{"compound": "Pt2B", "space_group": "#205", "method": "DFT-r2SCAN", "mean atomic volume [Å3/atom]": 12.7}
{"compound": "WIn6O12", "space_group": "#148", "method": "DFT-r2SCAN", "mean atomic volume [Å3/atom]": 12.3, "experimental value": "volume 12.19 Å³/atom (diffraction)"}